Gd2CoAl4Ge2 (I4/mmm): theory against experiment

Lattice constant a: calculated: GGA-PBEsol 4.103 Å | measured: 4.139 Å (295 K, powder X-ray diffraction)
Lattice constant c: calculated: GGA-PBEsol 19.44 Å | measured: 19.543 Å (295 K, powder X-ray diffraction)